DFT results

formula; symmetry; system; functional; remark; volume [Å³/atom]; experiment
Mn3Fe3PtNi; P4mm; -; DFT (r2SCAN); -; 13.4; -
trigonal SrZrTeO6; P312; -; TPSS; -; 15.3; -
tetragonal SnPb4S2Te3; I4mm; -; PET-OMAD-S (machine-learned potential); -; 30.0; -
Ag2CuSn2; I4mm; -; vdW-DF3-opt1; -; 19.4; -
orthorhombic Pb3S2Te; Immm; -; DFT (LDA); -; 27.3; -
tetragonal MgTiRh4Zn2; P4/mmm; P4/mmm ordering, 33% unlike pairs; DFT (r2SCAN); -; 13.8; -
nickeline (NiAs); P63/mmc; +3% biaxial strain in the (10-10) plane; WC; -; 14.4; unstrained NiAs (P63/mmc): volume = 14.07 Å³/atom (diffraction)
monoclinic Ir8AgAu; P2/m; -; r2SCAN+SOC; -; 14.8; -
H6SeSBr2; R3m; -1% biaxial strain in the (0001) plane; r2SCAN+D3(BJ); doubtful: it relaxed to a cell whose proportions differ from the given one's by over 8%; 15.5; -
trigonal NbIr2Cu3Al2; P3m1; -; SevenNet-0 (machine-learned potential); -; 14.9; -
cubic Au7Ag; Fm-3m; -; EAM (force field); -; 16.9; -
hexagonal MoGa2; P6_222; -; DFT (r2SCAN); -; 17.9; -